crystal & symmetry & system & functional & remark & result & measured \\
\hline
MgCd2WO6 & R3 & - & OFR2 & - & volume 11.6 Å³ per atom & - \\
N$_{2}$SnSr & I$\bar{4}$2d, no. 122 & - & mBJ & - & harmonic average of the effective mass of holes over crystal directions 1.274 m0 & - \\
IrMo$_{2}$Ti & F$\bar{4}$3m, no. 216 & - & vdW-DF-cx & - & mean density of states in a window of roughly ±0.2 eV centred on E$_{F}$ 0.844 states/eV per atom; avg. Fermi velocity v$_{F}$ 3.225 10⁵ m/s & - \\
Ba3Lu4O9 & R32 & - & SevenNet-l3i5 (machine-learned potential) & without LO-TO splitting & maximum zone-center phonon frequency (no LO-TO splitting) 670 cm^-1 & - \\
O$_{2}$Ti(B) & - & - & DFT-r2SCAN & - & static dielectric constant 29.8 & TiO2 (phase not stated): static permittivity 96 (polycrystal, 298 K, at 1 MHz) \\
LaPt$_{2}$Zn$_{3}$ & P6/mmm, no. 191 & - & DFT-r2SCAN & - & heat of formation -0.77 eV/atom & - \\
MoPt$_{5}$ & Cmmm, no. 65 & at the lattice parameters of FePt$_{5}$ & DFT-HSE06 & - & lowest q = 0 optical phonon frequency ν$_{opt}$ (minus sign if imaginary) 95.75 cm^-1 & - \\
Ca$_{4}$Po$_{3}$Te & Pm$\bar{3}$m, no. 221 & +3.6% biaxial (001) strain at constant perpendicular cell length & DFT-PBEsol & without LO-TO splitting & maximum zone-center phonon frequency (no LO-TO splitting) 162 cm^-1 & - \\
GeNiSb & R$\bar{3}$m, no. 166 & - & PET-OMat-S (machine-learned potential) & - & elastic stiffness constant C$_{11}$ 110.3 GPa; elastic stiffness constant C$_{12}$ 50.79 GPa; elastic stiffness constant C$_{13}$ 35.17 GPa; elastic stiffness constant C$_{33}$ 103.8 GPa; elastic stiffness constant C$_{44}$ -7.53 GPa & - \\
S$_{7}$SeSn$_{4}$ & R3m, no. 160 & at a pressure of 4.5 GPa & sX-LDA & - & theoretical band gap E$_{g}$ 1.23 eV & - \\
InPtPd2 & P4/mmm & - & PET-OMAD-S (machine-learned potential) & - & volume 15.7 Å³ per atom & - \\
Zn3Sn3SbP5 & Cm & - & DFT-PBEsol & doubtful: it relaxed to a cell whose proportions differ from the given one's by over 8% & volume 23.6 Å³ per atom & - \\
Ba2BiSbO6 & R-3 & - & DFT-HSE06 & - & theoretical lowest direct band-gap energy E$_{dir}$ 4.026 eV & - \\
B$_{6}$GaTi$_{2}$ & R$\bar{3}$m, no. 166 & - & DFT-PBEsol & - & heat of formation -0.54 eV/atom & - \\
InO$_{6}$ScZn$_{3}$ & R3m, no. 160 & - & DFT-r2SCAN & - & theoretical lowest direct band-gap energy E$_{dir}$ 1.842 eV & - \\
Ti5Ru & P4/mmm & - & DFT-PBEsol & - & elastic stiffness constant C$_{33}$ 166.9 GPa; elastic stiffness constant C$_{44}$ 74.31 GPa; directionally averaged bare plasma frequency 4.622 eV; Drude ħω_p (ab-plane component) 5.191 eV; c-axis Drude plasma frequency 3.194 eV; ρ$_{0λ}$ averaged over transport directions 7.694 10⁻¹⁶ Ω m² & - \\
CdTe$_{3}$Zn$_{2}$ & C222$_{1}$, no. 20 & - & DFT-r2SCAN & - & lowest q = 0 optical phonon frequency ν$_{opt}$ (minus sign if imaginary) 39.62 cm^-1; direction-averaged lattice contribution to the thermal conductivity at room temperature 6.290 W m-1 K-1; mean κ$_{lat}$ of the monoisotopic crystal at room temperature 6.427 W m-1 K-1 & - \\
Ir$_{2}$MgTa & P4/mmm, no. 123 & - & SevenNet-l3i5 (machine-learned potential) & - & heat of formation -0.65 eV/atom & - \\
bcc Mo & - & +1.6% biaxial strain parallel to (110) & PET-OMAD-S (machine-learned potential) & - & volume 15.6 Å³ per atom & unstrained Mo (Im-3m): volume 15.59 Å³/atom (diffraction) \\
CdSiP2 & I-42d & +1.2% uniaxial strain along [110] & LMBJ & - & theoretical band gap E$_{g}$ 1.99 eV & unstrained CdSiP2 (I-42d): band gap 2.2 eV \\
Ga$_{2}$InMn$_{2}$ & Cmmm, no. 65 & - & DFT-HSE06 & not the ground state; doubtful: it relaxed to a cell whose proportions differ from the given one's by over 8% & mean density of states in a window of roughly ±0.2 eV centred on E$_{F}$ 0.362 states/eV per atom; degree of spin polarisation around E$_{F}$ -13.46 %; largest on-site spin moment 4.341 Bohr magnetons & - \\
CsO$_{8}$S$_{2}$Y & P$\bar{3}$m1, no. 164 & - & EV93 & doubtful & harmonic average of the effective mass of holes over crystal directions 4.429 m0 & - \\
Cs2WOCl5 & I4mm & - & DFT-r2SCAN & without LO-TO splitting & maximum zone-center phonon frequency (no LO-TO splitting) 971 cm^-1 & - \\
Au$_{3}$Zn & P4/mmm, no. 123 & - & DFT-PBEsol & - & volume 16.1 Å³ per atom & Au3Zn (Cmce): volume 16.26 Å³/atom (diffraction) \\
GeHgMg$_{2}$ & Fm$\bar{3}$m, no. 225 & - & PET-MAD-S 1.6 (machine-learned potential) & without LO-TO splitting & maximum zone-center phonon frequency (no LO-TO splitting) 201 cm^-1 & - \\
F$_{6}$Ge$_{2}$Ni & P$\bar{3}$, no. 147 & - & DFT-HSE06 & - & total magnetic moment per atom 0.22 Bohr magnetons per atom & - \\
MgNi$_{2}$ScY & I$\bar{4}$m2, no. 119 & - & DFT-PBEsol & - & volume 18.4 Å³ per atom & - \\
CuLuOTe & P4/nmm, no. 129 & - & HISS & without LO-TO splitting & maximum zone-center phonon frequency (no LO-TO splitting) 525 cm^-1 & - \\
9R perovskite BaO$_{3}$Si & - & +1.2% biaxial strain parallel to (11$\bar{2}$0) & DFT-r2SCAN & - & lowest q = 0 optical phonon frequency ν$_{opt}$ (minus sign if imaginary) -90.81 cm^-1; mean high-frequency relative permittivity 3.660; long-wavelength index of refraction (isotropic average) 1.913 & unstrained BaO3Si (amorphous): refractive index 1.646 (at 589 nm) \\
Bi$_{2}$KMg$_{4}$Sb & P4/mmm, no. 123 & ε_[001] = +0.8%, uniaxial & WC & - & volume 31.3 Å³ per atom & - \\
InHBr & C2/m & - & DFT-PBEsol & doubtful & cell length a 17.65 Å & - \\
N$_{3}$Ti$_{2}$Zr & P$\bar{6}$m2, no. 187 & - & GAM & - & heat of formation -0.94 eV/atom & - \\